Calculations on rubidium hexafluorostannate (Rb2SnF6) (space group P-3m1, No. 164) with vdW-DF-C09 yield a calculated band gap Eg of 5.05 eV. With PBE0, we obtain for Hf3ZrS8 (space group P-4m2, No. 115) (at 12 GPa) a calculated band gap Eg of 2.00 eV. Calculations on Re4Se3Te5 (space group Pm, No. 6) with SCAN yield a calculated band gap Eg of 0.00 eV. With HSE06, we obtain for NaBiHf2O6 (space group R3, No. 146) a calculated band gap Eg of 4.45 eV. With LDA, we obtain for ZrTi3Nb2N6 (space group P4/mmm, No. 123) (+4.5% uniaxial strain along [100]) a calculated band gap Eg of 0.00 eV. With LDA, we obtain for Ta2MoSi6 (space group I4/mmm) a calculated band gap Eg of 0.00 eV. With B3LYP, we obtain for In3PSb2 (space group I-4m2, No. 119) a calculated band gap Eg of 0.35 eV. With HSE06@PBE, we obtain for MgCd2Zn3O6 (space group C222, No. 21) a calculated band gap Eg of 2.02 eV. Calculations on Sn2SbS2I3 (space group Cmcm, No. 63) with rev-vdW-DF2 yield a calculated band gap Eg of 0.65 eV. Measurements on Sn2SbS2I3 (Cmcm) find a band gap of 1.65 eV (orthorhombic). Calculations on Zn6S3SeTe2 (space group P3m1) (+1.6% biaxial strain in the (0001) plane, other dimensions held) with PBEsol yield a calculated band gap Eg of 0.34 eV. Calculations on TaTe2 (space group R-3m) with LDA (VWN)+SOC yield a calculated band gap Eg of 0.00 eV. Experimentally, TaTe2 (C2/m) has a band gap of 0 eV (metallic, no gap). Calculations on InAlO3 (space group R3c, No. 161) with LDA yield a calculated band gap Eg of 2.45 eV. Calculations on PdCdGa4Bi4 (space group C222, No. 21) (at 4.5 GPa) with PBE yield a calculated band gap Eg of 0.00 eV. Calculations on cuprous aluminate (CuAlO2) (space group P6_3/mmc, No. 194) (on the lattice of CuGaO2) with LDA yield a calculated band gap Eg of 1.66 eV. With GW (G0W0@PBE), we obtain for SiGe (space group P3m1) a calculated band gap Eg of 0.70 eV. As measured, Si0.5Ge0.5 (alloy, amorphous) has an optical gap of 1.45 eV (film, hydrogenated a-Si,Ge:H, about 50 at.% Ge, glow discharge, Tauc plot). Calculations on cubic BTO (+1.2% biaxial strain in the (001) plane) with SCAN yield a calculated band gap Eg of 2.07 eV. Experiment gives unstrained BaTiO3 (Pm-3m) a band gap of 3.41 eV (thermal gap from high-temperature equilibrium conductivity (above 600 C), conductivity minimum vs PO2).